1. TiSiC2 (P-4m2): PET-OMAD-S (machine-learned potential) volume 11.7 Å^3/atom
2. Al6 Cu1 Ru1 (Fm-3m, no. 225): HSE06 volume 14.4 Å^3/atom
3. Ba2 Ca1 Cu1 Sr1 (P4/mmm, no. 123): r2SCAN ΔHf 0.03 eV atom⁻¹
4. Mg3BeS2Se2 (R3m): r2SCAN conduction-band effective mass 0.27 m0
5. Cd1 Te6 Zn5 (R3m, no. 160): r2SCAN density 5.627 g/cm³, nearest-neighbor distance averaged over all atoms 2.659 Å, cell parameter a 4.367 Å, cell length c 64.60 Å, average distance from the Te site to its 4 nearest neighbors 2.682 Å
6. InGaS2Se (Cm): r2SCAN+D3(BJ) volume 24.5 Å^3/atom
7. C1 N2 Ti6 Zr3 (C2/m, no. 12), ε_biax = +2.4% in the (001) plane: HSE06 lowest optical phonon frequency at Γ (imaginary shown as negative) 116.3 cm-1
8. Au2 Cs2 K1 P2 Rb1 (Pm, no. 6), at a pressure of 2 GPa: HSE06 calculated band gap 1.33 eV
9. CdGeP2 chalcopyrite: PBEsol ΔHf -0.10 eV atom⁻¹; vs measured: formation enthalpy -97.2 kJ/mol
10. CGe12Si3 (P3m1): r2SCAN volume 20.9 Å^3/atom
11. TaNi (P4/nmm), +1.5% biaxial strain in the (001) plane: HISS near-Fermi-level density of states (DOS, window half-width ≈ 0.2 eV) 0.375 states/eV per atom, average vF 5.993 10⁵ m/s, E_strain 7.611 meV atom⁻¹, mean biaxial stress (tension positive) 5.611 GPa
12. Hf1 In1 Pt1 Rh1 (F-43m, no. 216): PBEsol (remark: doubtful: the cell is unstable against strain in DFT) stiffness matrix element C11 177.2 GPa, stiffness matrix element C12 197.2 GPa, stiffness matrix element C44 79.33 GPa
13. Bi2 O1 S2 (P4/nmm, no. 129), ε_biax = +1% in the (001) plane: r2SCAN+D3(BJ) calculated Eg^dir 1.110 eV; vs measured: Bi2 O1 S2 (P4/nmm): optical gap 0.99 eV (from a Tauc plot that assumes a direct transition, at an unstated temperature, by diffuse reflectance, on a powder)
14. B1 C1 Ga1 Rh2 Y1 (Fmm2, no. 42): PBEsol near-Fermi-level density of states (DOS, window half-width ≈ 0.4 eV) 0.414 states/eV per atom, maximum zone-centre vibrational frequency of the computational cell 1081 cm-1
15. Bi1 Ca2 Rb2 Sb1 (P4mm, no. 99): rev-vdW-DF2 (remark: doubtful) mh* (harmonic average over directions) 2.508 m0
16. Zr2TiTe6 (R-3): LDA (remark: doubtful: it includes the strain energy of another functional's geometry) ΔHf -0.79 eV atom⁻¹
17. CsKPdGe2 (P-6m2), -1% biaxial strain in the (10-10) plane: B3LYP lowest optical phonon frequency at Γ (imaginary shown as negative) 17.56 cm-1
18. Hf2 N6 Ti3 Zr1 (C2/m, no. 12), +0.8% uniaxial deformation along [100]: r2SCAN near-Fermi-level density of states (DOS, window half-width ≈ 0.4 eV) 0.388 states/eV per atom, E_strain 0.822 meV atom⁻¹, σ_uniaxial (tensile > 0) 3.106 GPa
19. S2 Sc3 Te2 (C2/m, no. 12): r2SCAN bulk modulus 60 GPa
20. C4 Si1 Ta2 W1 (P3m1, no. 156): r2SCAN lowest optical phonon frequency at Γ (imaginary shown as negative) 59.56 cm-1
21. Si3 Sn1 (P-4m2, no. 115): SG4 volume 23.0 Å^3/atom
22. Pb2 S3 Sn2 Te1 (Cm, no. 8): vdW-DF2 conduction-band effective mass 0.21 m0
23. Mo1 Pt5 (Cmmm, no. 65): r2SCAN+rVV10 calculated band gap 0.00 eV
24. Ca1 Fe2 S4 (I4/m, no. 87): HSE06 ΔHf -1.02 eV atom⁻¹
25. Ca2 I1 P1 (R-3m, no. 166): PET-OMAD-S (machine-learned potential) bulk modulus 34 GPa
26. SrPbAlNbO6 (F-43m): LAK (remark: doubtful) mh* (harmonic average over directions) 1.439 m0
27. Mg2PdH4 (I4/mmm): HSE06 calculated band gap 0.00 eV
28. Cu2HgSiS4 (Pc), +1.5% shear strain between [001] and [010]: PBEsol E_strain 0.366 meV atom⁻¹, shearing stress (τ) 0.415 GPa
29. Ag4 Al1 Ge2 Pb1 Sr2 (C2, no. 5): PET-MAD-S 1.6 (machine-learned potential) bulk modulus 57 GPa
30. Bi2 Sr2 Zn1 (Cmc2_1, no. 36): HSE06 ΔHf -0.81 eV atom⁻¹
31. In1 Pd7 (Fm-3m, no. 225): PBEsol (remark: without LO-TO splitting) highest phonon wavenumber at q = 0 (without LO–TO splitting) 226 cm-1
32. Mn1 Nb10 Re1 (I4/mmm, no. 139): r2SCAN (remark: without LO-TO splitting) highest phonon wavenumber at q = 0 (without LO–TO splitting) 252 cm-1